Relaxed structures from a DFT study of interstitial Mo in AlSb (F-43m)

They can include metastable forms and reference structures, such as a clean host or a free molecule. Learned potentials proposed many of the starting structures, and made any amorphous part.

A periodic cell (Al64MoSb64, charge -1, atomic moments summing to 0.2 μB), relaxed in r2SCAN+rVV10:
129
Lattice="-12.3163 0 12.3163 0 12.3163 12.3163 -12.3163 12.3163 0" pbc="T T T"
Al -3.07 3.079 0.011
Al -3.074 0.021 3.076
Al -6.163 3.094 3.079
Al -9.235 12.308 3.081
Al -12.318 15.389 3.079
Sb -4.616 4.627 4.62
Sb -7.697 7.695 4.607
Sb -10.778 10.767 4.617
Sb -13.853 13.86 4.631
Al -6.154 0.003 6.154
Al -9.241 3.095 6.156
Al -3.077 3.092 6.165
Al -6.154 6.17 6.16
Al -9.239 9.227 6.156
Al -12.315 12.308 6.162
Al -6.157 12.304 6.16
Al -9.241 15.396 6.155
Sb -7.697 4.63 7.698
Sb -10.788 7.695 7.697
Sb -4.605 7.7 7.702
Sb -13.864 10.773 7.697
Sb -7.696 10.761 7.699
Sb -10.77 13.846 7.698
Sb -16.938 13.866 7.699
Sb -13.843 16.938 7.704
Al -9.243 0.002 9.244
Al -12.317 3.093 9.233
Al -6.155 3.095 9.241
Al -9.237 6.169 9.242
Al -12.327 9.235 9.24
Al -6.15 9.235 9.245
Al -15.405 12.316 9.235
Al -9.237 12.303 9.239
Al -3.075 12.313 9.238
Al -12.313 15.385 9.24
Al -6.15 15.397 9.246
Al -15.383 18.48 9.245
Al -9.238 18.478 9.239
Sb -10.776 4.627 10.778
Sb -13.867 7.687 10.771
Sb -7.693 7.701 10.79
Sb -16.946 10.766 10.765
Sb -10.778 10.767 10.78
Sb -4.609 10.776 10.785
Sb -13.857 13.844 10.776
Sb -7.696 13.847 10.773
Sb -20.014 13.866 10.773
Sb -16.927 16.943 10.785
Sb -10.767 16.928 10.768
Sb -13.842 20.022 10.78
Al -12.321 0.022 12.323
Al -9.232 3.092 12.318
Al -12.315 6.166 12.319
Al -15.4 9.235 12.311
Al -9.237 9.237 12.329
Al -18.479 12.316 12.307
Al -12.318 12.31 12.319
Al -6.158 12.313 12.321
Al -15.395 15.388 12.317
Al -9.238 15.386 12.315
Al -18.468 18.481 12.33
Al -12.312 18.467 12.312
Al -15.387 21.555 12.324
Sb -16.938 7.687 13.844
Sb -20.014 10.774 13.847
Sb -7.703 16.939 13.844
Sb -10.78 20.022 13.842
Sb -13.849 4.624 13.861
Sb -10.768 7.69 13.869
Sb -13.855 10.766 13.855
Sb -7.694 10.775 13.867
Sb -16.935 13.843 13.852
Sb -10.775 13.845 13.858
Sb -23.081 13.861 13.859
Sb -4.625 13.865 13.857
Sb -20.009 16.938 13.868
Sb -13.854 16.925 13.854
Sb -16.93 20.023 13.868
Sb -13.854 23.107 13.857
Al -15.392 6.166 15.397
Al -18.472 9.234 15.385
Al -12.31 9.237 15.401
Al -15.394 12.309 15.394
Al -9.234 12.317 15.406
Al -18.473 15.384 15.397
Al -12.317 15.388 15.396
Al -21.556 18.463 15.42
Al -15.398 18.466 15.398
Al -9.244 18.481 15.383
Al -18.461 21.569 15.415
Al -12.321 21.554 15.39
Sb -13.841 7.691 16.941
Sb -16.932 10.768 16.933
Sb -10.764 10.767 16.947
Sb -20.013 13.847 16.941
Sb -13.852 13.844 16.936
Sb -7.697 13.867 16.938
Sb -23.094 16.918 16.936
Sb -16.941 16.927 16.942
Sb -10.784 16.943 16.927
Sb -20.004 20.014 16.93
Sb -13.869 20.023 16.931
Sb -16.929 23.116 16.929
Al -15.383 9.237 18.475
Al -12.306 12.317 18.479
Al -15.396 15.385 18.474
Al -24.61 18.465 18.474
Al -18.473 18.475 18.474
Al -12.33 18.48 18.469
Al -21.547 21.548 18.483
Al -15.414 21.57 18.463
Sb -13.844 10.776 20.017
Sb -16.938 13.848 20.016
Sb -10.772 13.866 20.014
Sb -20.012 16.928 20.017
Sb -13.868 16.939 20.01
Sb -23.099 20.016 20.024
Mo -20.013 20.015 20.014
Sb -16.928 20.014 20.004
Sb -20.014 23.104 20.015
Al -18.482 21.547 21.547
Al -15.42 18.464 21.558
Al -24.614 21.57 21.567
Sb -13.855 13.866 23.087
Sb -16.93 16.918 23.1
Sb -20.024 20.016 23.1
Sb -23.099 23.117 23.1
Al -18.473 18.466 24.611
Al -21.566 21.571 24.616

A periodic cell (Al64MoSb64, charge +1, atomic moments summing to 0.8 μB), relaxed in r2SCAN+rVV10 with forces of up to 0.11 eV/Å left:
129
Lattice="-12.3163 0 12.3163 0 12.3163 12.3163 -12.3163 12.3163 0" pbc="T T T"
Al -0.011 0.023 0.012
Al -3.067 3.079 0.012
Al -3.068 0.024 3.069
Al -6.159 3.09 3.081
Al -0.012 3.079 3.068
Al -9.239 6.163 3.08
Al -3.085 6.16 3.084
Al -12.319 9.245 3.076
Al -6.168 9.242 3.082
Al -9.246 12.325 3.083
Sb -4.624 4.625 4.624
Sb -7.705 7.703 4.622
Sb -10.779 10.78 4.617
Sb -13.856 13.869 4.623
Al -6.135 0.008 6.136
Al -9.235 3.085 6.16
Al -3.082 3.089 6.159
Al -12.31 6.16 6.155
Al -6.162 6.167 6.161
Al -3.084 9.242 6.167
Al -9.235 9.251 6.16
Al -12.314 12.324 6.151
Sb -7.698 4.624 7.697
Sb -10.772 7.702 7.691
Sb -4.624 7.704 7.704
Sb -13.856 10.775 7.688
Sb -7.698 10.795 7.7
Sb -16.937 13.861 7.7
Sb -10.768 13.87 7.689
Sb -13.856 16.944 7.702
Al -12.313 3.089 9.237
Al -6.161 3.086 9.236
Al -9.233 6.166 9.234
Al -3.087 6.162 9.241
Al -12.311 9.241 9.228
Al -6.159 9.251 9.238
Al -15.404 12.305 9.226
Al -9.235 12.332 9.237
Al -3.081 12.326 9.246
Al -12.339 15.373 9.226
Al -9.26 0.009 9.259
Al -15.393 6.149 9.253
Al -9.32 18.457 9.317
Al -12.317 21.569 9.267
Sb -10.771 4.626 10.772
Sb -13.851 7.703 10.771
Sb -7.691 7.704 10.774
Sb -16.944 10.759 10.77
Sb -10.769 10.78 10.769
Sb -4.615 10.782 10.781
Sb -13.866 13.837 10.777
Sb -20.014 13.861 10.774
Sb -7.688 13.871 10.77
Sb -16.937 16.934 10.783
Sb -10.816 16.881 10.815
Sb -13.861 20.012 10.783
Al -9.236 3.09 12.314
Al -18.459 6.151 12.313
Al -12.311 6.16 12.312
Al -6.157 6.165 12.317
Al -15.396 9.227 12.316
Al -9.228 9.242 12.313
Al -3.075 9.248 12.321
Al -18.487 12.307 12.309
Al -12.316 12.305 12.314
Al -6.149 12.326 12.315
Al -15.402 15.383 12.311
Al -9.227 15.373 12.339
Al -12.334 18.473 12.331
Al -9.268 21.568 12.315
Sb -16.936 13.838 13.847
Sb -13.856 4.634 13.856
Sb -16.942 7.702 13.86
Sb -10.771 7.703 13.851
Sb -20.027 10.776 13.854
Sb -13.857 10.768 13.855
Sb -7.685 10.776 13.857
Sb -10.778 13.835 13.864
Sb -23.089 13.87 13.855
Sb -4.622 13.871 13.858
Sb -20.012 16.944 13.86
Sb -13.855 16.905 13.855
Sb -7.699 16.944 13.851
Sb -16.924 20.012 13.856
Sb -10.786 20.011 13.856
Sb -13.855 23.105 13.858
Al -9.254 6.151 15.397
Al -12.318 9.228 15.395
Al -15.399 12.306 15.396
Al -9.226 12.306 15.403
Al -18.485 15.375 15.375
Al -12.31 15.383 15.4
Al -15.379 18.47 15.381
Al -18.442 21.57 15.396
Sb -13.861 7.703 16.941
Sb -16.944 10.781 16.942
Sb -10.771 10.76 16.942
Sb -13.847 13.837 16.933
Sb -20.024 13.871 16.943
Sb -7.698 13.861 16.937
Sb -23.111 16.938 16.92
Sb -16.899 16.884 16.901
Sb -10.775 16.933 16.931
Sb -19.99 20.001 16.928
Sb -13.852 20.009 16.928
Sb -16.918 23.112 16.921
Al -18.394 18.465 18.396
Al -15.394 21.567 18.444
Al -12.318 6.15 18.46
Al -18.478 12.331 18.477
Al -12.309 12.307 18.485
Al -21.564 15.436 18.465
Al -15.373 15.374 18.485
Al -21.546 21.557 18.48
Sb -13.855 10.777 20.025
Sb -16.942 13.87 20.022
Sb -10.775 13.861 20.012
Sb -13.856 16.943 20.011
Sb -20.014 17.016 20.015
Sb -23.097 20 20.039
Mo -20.015 20.014 20.014
Sb -16.927 19.998 19.991
Sb -20.015 23.126 20.014
Al -18.479 21.556 21.543
Al -18.463 15.435 21.563
Sb -13.854 13.87 23.09
Sb -16.918 16.937 23.108
Sb -20.039 19.998 23.094
Sb -23.108 23.112 23.107

A periodic cell (Al27MoSb27, charge +2, net moment 2 μB), relaxed in HSE06:
55
Lattice="9.2372 0 -9.2372 0 9.2372 -9.2372 9.2372 9.2372 0" pbc="T T T"
Sb 10.779 10.782 -16.954
Sb 13.884 13.844 -16.895
Sb 16.953 16.958 -16.95
Al 12.308 9.26 -15.424
Sb 10.799 7.704 -13.867
Sb 7.708 10.806 -13.861
Sb 13.864 10.844 -13.867
Sb 10.835 13.846 -13.852
Sb 16.935 13.842 -13.888
Mo 13.869 13.88 -13.866
Sb 13.86 16.992 -13.873
Al 9.225 9.222 -12.364
Al 6.17 6.214 -12.334
Al 12.247 12.245 -12.229
Sb 10.8 4.628 -10.793
Sb 7.714 7.699 -10.779
Sb 13.873 7.703 -10.796
Sb 4.636 10.806 -10.788
Sb 16.956 10.782 -10.779
Sb 13.842 13.84 -10.808
Sb 7.707 13.873 -10.79
Sb 10.783 16.96 -10.782
Sb 10.73 10.713 -10.742
Al 9.238 6.125 -9.258
Al 3.067 6.196 -9.252
Al 6.132 9.224 -9.269
Al 6.193 3.066 -9.249
Al 15.427 6.191 -9.236
Al 12.363 9.232 -9.238
Al 3.073 12.307 -9.238
Al 9.248 12.351 -9.25
Sb 7.753 10.717 -7.766
Sb 7.702 4.628 -7.698
Sb 4.626 7.704 -7.698
Sb 10.753 7.716 -7.747
Sb 13.861 10.803 -7.707
Sb 10.79 13.869 -7.709
Al 6.202 0.035 -6.2
Al 3.097 3.104 -6.164
Al 9.257 3.07 -6.187
Al 0.013 6.196 -6.193
Al 6.165 6.165 -6.163
Al 12.305 6.263 -6.188
Al 6.274 12.248 -6.237
Al 9.26 9.232 -6.138
Sb 4.632 4.636 -4.631
Sb 7.702 7.704 -4.626
Sb 10.789 10.802 -4.639
Al 3.058 0.037 -3.059
Al 0.014 3.064 -3.066
Al 6.165 3.106 -3.095
Al 3.099 6.162 -3.095
Al 9.26 6.193 -3.07
Al 6.19 9.261 -3.071
Al 0.011 0.008 -0.011

A periodic cell (Al27MoSb27, charge +1, net moment 1 μB), relaxed in HSE06:
55
Lattice="9.2372 0 -9.2372 0 9.2372 -9.2372 9.2372 9.2372 0" pbc="T T T"
Sb 16.958 16.968 -16.953
Sb 10.783 10.803 -16.948
Sb 13.906 13.852 -16.942
Al 12.322 9.285 -15.411
Al 12.338 15.404 -15.394
Sb 10.8 7.71 -13.88
Sb 7.709 10.795 -13.864
Sb 13.868 10.879 -13.866
Mo 13.868 13.886 -13.866
Sb 16.945 13.851 -13.901
Sb 13.866 16.975 -13.869
Sb 10.789 13.855 -13.833
Al 9.226 9.213 -12.354
Al 15.415 9.284 -12.321
Al 9.252 15.426 -12.297
Al 15.393 15.4 -12.344
Al 12.236 12.305 -12.241
Sb 10.796 4.63 -10.796
Sb 7.696 7.676 -10.796
Sb 13.884 7.709 -10.799
Sb 10.755 10.707 -10.756
Sb 4.63 10.797 -10.79
Sb 16.951 10.803 -10.782
Sb 7.715 13.863 -10.783
Sb 13.83 13.851 -10.791
Sb 10.779 16.969 -10.779
Al 9.247 6.145 -9.251
Al 6.14 9.216 -9.271
Al 9.25 12.317 -9.25
Al 12.296 15.424 -9.253
Al 9.249 0.031 -9.247
Al 6.177 3.086 -9.25
Al 12.355 9.214 -9.228
Al 6.203 15.425 -9.243
Sb 7.7 4.634 -7.701
Sb 4.614 7.709 -7.698
Sb 10.795 7.675 -7.704
Sb 7.744 10.708 -7.746
Sb 13.864 10.794 -7.709
Sb 10.783 13.861 -7.714
Al 6.262 12.302 -6.255
Al 6.189 0.02 -6.188
Al 3.093 3.096 -6.168
Al 9.249 3.086 -6.177
Al 6.162 6.171 -6.163
Al 9.246 15.423 -6.198
Al 9.271 9.214 -6.145
Sb 4.629 4.632 -4.629
Sb 7.698 7.71 -4.617
Sb 10.788 10.795 -4.634
Al 3.071 0.02 -3.073
Al 0.01 3.083 -3.082
Al 6.168 3.097 -3.092
Al 3.097 6.17 -3.095
Al 3.083 3.086 -0.007

A periodic cell (Al27MoSb27), relaxed in HSE06 with forces of up to 0.12 eV/Å left:
55
Lattice="9.2372 0 -9.2372 0 9.2372 -9.2372 9.2372 9.2372 0" pbc="T T T"
Al 12.32 12.312 -18.461
Sb 10.777 10.782 -16.933
Sb 13.881 13.861 -16.926
Sb 16.943 16.953 -16.94
Al 12.312 9.25 -15.398
Al 9.253 12.316 -15.39
Al 12.329 15.388 -15.387
Al 15.401 18.468 -15.403
Sb 10.779 7.691 -13.865
Sb 7.699 10.778 -13.859
Sb 13.866 10.783 -13.854
Mo 13.856 13.875 -13.852
Sb 16.92 13.861 -13.877
Sb 13.851 16.941 -13.859
Sb 10.788 13.868 -13.832
Al 9.232 9.222 -12.327
Al 15.406 9.248 -12.303
Al 6.16 12.314 -12.317
Al 12.312 12.304 -12.308
Al 18.458 12.311 -12.32
Al 9.249 15.408 -12.299
Al 15.373 15.386 -12.333
Sb 10.777 4.609 -10.78
Sb 7.681 7.677 -10.795
Sb 13.866 7.691 -10.776
Sb 4.617 10.777 -10.778
Sb 10.775 10.76 -10.782
Sb 16.939 10.781 -10.771
Sb 7.702 13.857 -10.776
Sb 13.835 13.863 -10.781
Sb 10.77 16.954 -10.768
Al 9.24 0.012 -9.233
Al 9.234 6.148 -9.241
Al 6.151 9.223 -9.245
Al 12.323 9.224 -9.235
Al 9.242 12.313 -9.242
Al 15.392 12.312 -9.249
Al 6.18 15.403 -9.224
Al 12.298 15.407 -9.246
Sb 7.695 4.611 -7.694
Sb 4.611 7.697 -7.694
Sb 10.786 7.678 -7.691
Sb 7.704 10.758 -7.708
Sb 13.854 10.777 -7.699
Sb 10.774 13.856 -7.7
Al 3.079 3.077 -6.157
Al 6.158 6.156 -6.157
Al 9.242 9.222 -6.154
Al 6.173 12.297 -6.172
Al 9.224 15.4 -6.175
Sb 4.619 4.618 -4.619
Sb 7.696 7.697 -4.611
Sb 10.772 10.777 -4.621
Al 3.08 6.154 -3.077
Al 12.306 9.231 -3.074

A periodic cell (Al27MoSb27, charge -1, net moment 1 μB), relaxed in HSE06:
55
Lattice="9.2372 0 -9.2372 0 9.2372 -9.2372 9.2372 9.2372 0" pbc="T T T"
Al 12.328 12.32 -18.43
Al 15.409 15.398 -18.436
Sb 10.799 10.758 -16.915
Sb 13.879 13.867 -16.912
Sb 16.931 16.975 -16.929
Al 9.287 12.321 -15.383
Al 15.362 12.261 -15.364
Al 18.435 15.393 -15.407
Al 12.369 15.419 -15.347
Sb 10.753 7.674 -13.858
Sb 13.862 10.702 -13.851
Sb 7.717 10.803 -13.854
Mo 13.858 13.878 -13.855
Sb 16.91 13.859 -13.877
Sb 13.858 17.027 -13.854
Sb 10.806 13.867 -13.832
Al 15.341 15.41 -12.368
Al 12.303 6.146 -12.304
Al 9.229 9.224 -12.314
Al 6.168 12.331 -12.308
Al 12.351 12.262 -12.348
Al 18.428 12.316 -12.327
Al 9.279 15.398 -12.304
Sb 10.769 4.586 -10.772
Sb 7.674 7.668 -10.8
Sb 13.857 7.674 -10.755
Sb 4.622 10.802 -10.762
Sb 10.784 10.776 -10.788
Sb 16.92 10.754 -10.792
Sb 7.709 13.88 -10.768
Sb 13.837 13.859 -10.798
Sb 10.786 16.975 -10.781
Al 15.386 12.314 -9.28
Al 12.305 15.393 -9.275
Al 9.242 0.017 -9.234
Al 9.235 6.148 -9.239
Al 6.159 9.224 -9.246
Al 12.313 9.225 -9.233
Al 9.235 12.307 -9.24
Sb 7.705 4.586 -7.703
Sb 4.617 7.674 -7.72
Sb 10.795 7.671 -7.682
Sb 7.687 10.776 -7.692
Sb 13.85 10.8 -7.716
Sb 10.764 13.875 -7.71
Al 6.157 0.05 -6.159
Al 6.172 6.147 -6.171
Al 9.242 9.225 -6.164
Al 12.307 12.33 -6.167
Al 3.089 9.186 -6.147
Sb 4.619 4.625 -4.62
Sb 7.722 7.674 -4.618
Sb 10.756 10.801 -4.625
Al 3.078 0.05 -3.082
Al 6.154 9.183 -3.085

A periodic cell (Al27MoSb27, charge +4), relaxed in HSE06:
55
Lattice="9.2372 0 -9.2372 0 9.2372 -9.2372 9.2372 9.2372 0" pbc="T T T"
Sb 10.761 10.771 -16.96
Sb 13.892 13.819 -16.904
Sb 16.949 16.95 -16.937
Al 6.209 9.259 -15.412
Al 12.289 9.27 -15.43
Sb 10.805 7.702 -13.851
Sb 13.868 10.819 -13.868
Mo 13.852 13.799 -13.876
Sb 16.972 13.85 -13.892
Sb 10.767 13.86 -13.869
Sb 13.844 16.981 -13.856
Sb 7.703 10.8 -13.848
Al 6.172 6.205 -12.366
Al 9.219 9.233 -12.367
Al 15.442 9.27 -12.295
Al 12.219 12.312 -12.273
Sb 10.802 4.625 -10.79
Sb 7.708 7.685 -10.768
Sb 13.883 7.689 -10.79
Sb 4.622 10.804 -10.809
Sb 16.963 10.778 -10.767
Sb 13.852 13.83 -10.81
Sb 7.708 13.858 -10.803
Sb 10.77 16.958 -10.776
Sb 10.748 10.689 -10.734
Al 9.238 6.124 -9.254
Al 3.07 6.211 -9.264
Al 6.101 9.241 -9.289
Al 9.265 12.396 -9.257
Al 6.198 3.057 -9.242
Al 12.291 3.061 -9.235
Al 12.406 9.243 -9.223
Al 6.211 15.425 -9.232
Sb 10.771 7.696 -7.754
Sb 7.762 10.691 -7.792
Sb 7.689 4.627 -7.698
Sb 4.625 7.709 -7.699
Sb 13.872 10.791 -7.677
Sb 10.815 13.862 -7.708
Al 3.113 3.117 -6.158
Al 9.231 3.057 -6.199
Al 0.038 6.215 -6.206
Al 6.163 6.188 -6.167
Al 12.314 6.236 -6.155
Al 6.306 12.28 -6.216
Al 9.286 9.248 -6.134
Sb 4.635 4.647 -4.629
Sb 7.697 7.72 -4.648
Sb 10.788 10.816 -4.645
Al 3.027 0.04 -3.059
Al 0.017 3.063 -3.057
Al 6.153 3.115 -3.099
Al 3.099 6.176 -3.084
Al 9.237 6.229 -3.069
Al 9.234 9.235 -0.001

A periodic cell (Al27MoSb27, charge -2, net moment 2 μB), relaxed in HSE06 with forces of up to 0.11 eV/Å left:
55
Lattice="9.2372 0 -9.2372 0 9.2372 -9.2372 9.2372 9.2372 0" pbc="T T T"
Sb 13.862 13.898 -16.997
Sb 16.918 16.951 -16.967
Sb 10.816 10.775 -16.934
Al 9.31 12.315 -15.37
Al 15.315 12.304 -15.442
Al 12.376 15.39 -15.396
Al 18.412 15.391 -15.406
Sb 10.746 7.691 -13.878
Sb 7.713 10.779 -13.874
Sb 16.883 13.857 -13.89
Sb 13.86 16.976 -13.854
Sb 13.863 10.776 -13.847
Sb 10.832 13.861 -13.82
Mo 13.855 13.88 -13.845
Al 12.289 6.156 -12.321
Al 3.09 9.245 -12.313
Al 9.232 9.223 -12.317
Al 6.174 12.314 -12.323
Al 12.392 12.301 -12.266
Al 18.403 12.311 -12.343
Al 9.303 15.396 -12.312
Al 15.341 15.385 -12.319
Sb 10.745 4.594 -10.798
Sb 7.687 7.671 -10.802
Sb 13.838 7.704 -10.791
Sb 4.637 10.779 -10.777
Sb 10.785 10.778 -10.794
Sb 16.906 10.768 -10.774
Sb 7.741 13.853 -10.798
Sb 13.858 13.89 -10.712
Sb 10.797 16.954 -10.749
Al 9.243 0.021 -9.233
Al 6.143 3.079 -9.219
Al 9.234 6.148 -9.237
Al 3.071 6.152 -9.196
Al 6.171 9.219 -9.241
Al 12.3 9.217 -9.237
Al 9.237 12.283 -9.24
Sb 7.724 4.593 -7.675
Sb 4.633 7.704 -7.684
Sb 10.784 7.67 -7.675
Sb 7.682 10.783 -7.686
Sb 13.834 10.775 -7.698
Sb 10.739 13.851 -7.683
Al 6.178 6.153 -6.151
Al 9.238 9.226 -6.165
Al 15.385 9.241 -6.168
Al 12.302 12.314 -6.152
Al 3.106 9.231 -6.131
Sb 4.615 4.625 -4.614
Sb 7.729 7.69 -4.603
Sb 10.76 10.779 -4.606
Al 6.141 9.225 -3.1
Al 3.098 3.09 -0.018
Al 6.168 6.151 -0.049

A periodic cell (Al27MoSb27, charge +4, net moment 2 μB), relaxed in HSE06:
55
Lattice="9.2372 0 -9.2372 0 9.2372 -9.2372 9.2372 9.2372 0" pbc="T T T"
Sb 10.758 10.758 -16.951
Sb 13.859 13.836 -16.908
Sb 16.944 16.939 -16.94
Al 12.281 9.243 -15.433
Sb 13.855 10.807 -13.857
Sb 10.802 13.84 -13.855
Mo 13.855 13.809 -13.86
Sb 16.911 13.84 -13.859
Sb 13.856 16.915 -13.859
Sb 10.785 7.692 -13.849
Sb 7.691 10.782 -13.845
Al 9.229 9.242 -12.356
Al 15.432 9.242 -12.28
Al 6.229 6.25 -12.242
Al 12.213 12.242 -12.217
Sb 10.787 4.617 -10.786
Sb 13.855 7.687 -10.782
Sb 4.623 10.78 -10.789
Sb 16.952 10.76 -10.763
Sb 7.693 13.844 -10.783
Sb 13.85 13.834 -10.803
Sb 10.769 16.94 -10.771
Sb 7.748 7.737 -10.722
Sb 10.722 10.706 -10.719
Al 6.194 3.043 -9.229
Al 9.237 6.117 -9.238
Al 3.043 6.194 -9.235
Al 6.11 9.242 -9.246
Al 12.364 9.242 -9.229
Al 9.239 12.364 -9.237
Al 9.236 18.463 -9.239
Sb 10.727 7.734 -7.753
Sb 7.751 10.707 -7.758
Sb 7.687 4.617 -7.689
Sb 4.62 7.688 -7.693
Sb 13.851 10.78 -7.686
Sb 10.784 13.843 -7.691
Al 6.265 12.243 -6.254
Al 6.196 0.013 -6.189
Al 9.228 3.047 -6.193
Al 0.011 6.197 -6.192
Al 6.151 6.169 -6.153
Al 12.245 6.252 -6.231
Al 3.09 3.097 -6.149
Al 9.246 9.243 -6.121
Sb 4.62 4.618 -4.618
Sb 7.691 7.691 -4.626
Sb 10.784 10.781 -4.63
Al 6.149 3.098 -3.086
Al 3.087 6.168 -3.084
Al 3.044 0.012 -3.05
Al 0.011 3.046 -3.046
Al 9.229 6.198 -3.045
Al 3.043 3.043 -0.008
Al 6.196 6.194 -0.002

A periodic cell (Al27MoSb27, charge +2, net moment 2 μB), relaxed in DD-RSH-CAM:
55
Lattice="9.2372 0 -9.2372 0 9.2372 -9.2372 9.2372 9.2372 0" pbc="T T T"
Sb 10.779 10.782 -16.954
Sb 13.883 13.844 -16.893
Sb 16.952 16.958 -16.949
Al 12.309 9.26 -15.423
Sb 10.8 7.704 -13.867
Sb 7.709 10.807 -13.86
Sb 13.864 10.845 -13.867
Sb 10.837 13.846 -13.852
Sb 16.936 13.843 -13.888
Mo 13.87 13.881 -13.865
Sb 13.86 16.993 -13.873
Al 9.225 9.221 -12.364
Al 6.171 6.215 -12.332
Al 12.245 12.242 -12.226
Sb 10.8 4.628 -10.793
Sb 7.715 7.7 -10.778
Sb 13.873 7.703 -10.796
Sb 4.636 10.807 -10.788
Sb 16.955 10.782 -10.779
Sb 13.842 13.841 -10.807
Sb 7.707 13.873 -10.79
Sb 10.784 16.959 -10.783
Sb 10.727 10.71 -10.74
Al 9.238 6.124 -9.258
Al 3.067 6.195 -9.251
Al 6.131 9.223 -9.269
Al 6.193 3.067 -9.249
Al 15.426 6.19 -9.235
Al 12.364 9.232 -9.238
Al 3.074 12.308 -9.237
Al 9.247 12.351 -9.25
Sb 10.75 7.719 -7.75
Sb 7.755 10.714 -7.768
Sb 7.702 4.628 -7.697
Sb 4.626 7.704 -7.698
Sb 13.861 10.803 -7.707
Sb 10.79 13.869 -7.709
Al 6.202 0.036 -6.2
Al 3.097 3.104 -6.164
Al 9.258 3.071 -6.187
Al 0.013 6.195 -6.193
Al 6.165 6.165 -6.163
Al 12.301 6.266 -6.191
Al 6.276 12.245 -6.239
Al 9.259 9.232 -6.138
Sb 4.632 4.636 -4.631
Sb 7.702 7.704 -4.626
Sb 10.789 10.802 -4.639
Al 3.058 0.037 -3.059
Al 0.014 3.064 -3.066
Al 6.165 3.106 -3.095
Al 3.099 6.162 -3.095
Al 9.261 6.191 -3.071
Al 6.189 9.261 -3.073
Al 0.011 0.007 -0.011

A periodic cell (Al27MoSb27, charge +1, net moment 1 μB), relaxed in DD-RSH-CAM:
55
Lattice="9.2372 0 -9.2372 0 9.2372 -9.2372 9.2372 9.2372 0" pbc="T T T"
Sb 16.957 16.968 -16.953
Sb 10.784 10.803 -16.948
Sb 13.905 13.852 -16.941
Al 12.323 9.284 -15.41
Al 12.338 15.405 -15.394
Sb 10.8 7.71 -13.88
Sb 7.709 10.796 -13.864
Sb 13.868 10.879 -13.866
Mo 13.868 13.887 -13.866
Sb 16.944 13.851 -13.9
Sb 13.866 16.977 -13.869
Sb 10.79 13.855 -13.834
Al 9.225 9.212 -12.354
Al 15.414 9.285 -12.322
Al 9.253 15.425 -12.298
Al 15.393 15.402 -12.343
Al 12.236 12.302 -12.24
Sb 10.796 4.631 -10.796
Sb 7.697 7.677 -10.796
Sb 13.884 7.709 -10.799
Sb 10.753 10.704 -10.755
Sb 4.631 10.798 -10.79
Sb 16.95 10.803 -10.783
Sb 7.715 13.863 -10.783
Sb 13.831 13.851 -10.791
Sb 10.779 16.969 -10.779
Al 9.246 6.145 -9.251
Al 6.14 9.216 -9.271
Al 9.25 12.316 -9.25
Al 12.297 15.423 -9.253
Al 9.25 0.031 -9.247
Al 6.177 3.086 -9.25
Al 12.355 9.213 -9.227
Al 6.202 15.424 -9.243
Sb 7.7 4.634 -7.701
Sb 4.614 7.709 -7.698
Sb 10.794 7.675 -7.705
Sb 7.745 10.706 -7.747
Sb 13.864 10.795 -7.709
Sb 10.783 13.862 -7.714
Al 6.262 12.299 -6.257
Al 6.189 0.021 -6.188
Al 3.093 3.096 -6.168
Al 9.249 3.086 -6.177
Al 6.162 6.171 -6.162
Al 9.246 15.422 -6.197
Al 9.271 9.213 -6.144
Sb 4.629 4.632 -4.629
Sb 7.698 7.71 -4.617
Sb 10.788 10.796 -4.634
Al 3.071 0.021 -3.073
Al 0.01 3.083 -3.082
Al 6.168 3.097 -3.092
Al 3.097 6.17 -3.095
Al 3.083 3.086 -0.007

A periodic cell (Al27MoSb27), relaxed in DD-RSH-CAM with forces of up to 0.11 eV/Å left:
55
Lattice="9.2372 0 -9.2372 0 9.2372 -9.2372 9.2372 9.2372 0" pbc="T T T"
Al 12.32 12.312 -18.461
Sb 10.777 10.782 -16.933
Sb 13.881 13.861 -16.926
Sb 16.943 16.953 -16.94
Al 12.312 9.25 -15.398
Al 9.253 12.316 -15.39
Al 12.329 15.388 -15.387
Al 15.401 18.468 -15.403
Sb 10.779 7.691 -13.865
Sb 7.699 10.778 -13.859
Sb 13.866 10.783 -13.854
Mo 13.856 13.875 -13.852
Sb 16.92 13.861 -13.877
Sb 13.851 16.941 -13.859
Sb 10.788 13.868 -13.832
Al 9.232 9.222 -12.327
Al 15.406 9.248 -12.303
Al 6.16 12.314 -12.317
Al 12.312 12.304 -12.308
Al 18.458 12.311 -12.32
Al 9.249 15.408 -12.299
Al 15.373 15.386 -12.333
Sb 10.777 4.609 -10.78
Sb 7.681 7.677 -10.795
Sb 13.866 7.691 -10.776
Sb 4.617 10.777 -10.778
Sb 10.775 10.76 -10.782
Sb 16.939 10.781 -10.771
Sb 7.702 13.857 -10.776
Sb 13.835 13.863 -10.781
Sb 10.77 16.954 -10.768
Al 9.24 0.012 -9.233
Al 9.234 6.148 -9.241
Al 6.151 9.223 -9.245
Al 12.323 9.224 -9.235
Al 9.242 12.313 -9.242
Al 15.392 12.312 -9.249
Al 6.18 15.403 -9.224
Al 12.298 15.407 -9.246
Sb 7.695 4.611 -7.694
Sb 4.611 7.697 -7.694
Sb 10.786 7.678 -7.691
Sb 7.704 10.758 -7.708
Sb 13.854 10.777 -7.699
Sb 10.774 13.856 -7.7
Al 3.079 3.077 -6.157
Al 6.158 6.156 -6.157
Al 9.242 9.222 -6.154
Al 6.173 12.297 -6.172
Al 9.224 15.4 -6.175
Sb 4.619 4.618 -4.619
Sb 7.696 7.697 -4.611
Sb 10.772 10.777 -4.621
Al 3.08 6.154 -3.077
Al 12.306 9.231 -3.074
